{"formula": "palmierite-type V2Sr3O8", "xc": "MS-B86bl", "atomic volume [Å^3/atom]": 14.8, "experiment": "volume 14.10 Å³/atom (diffraction)"}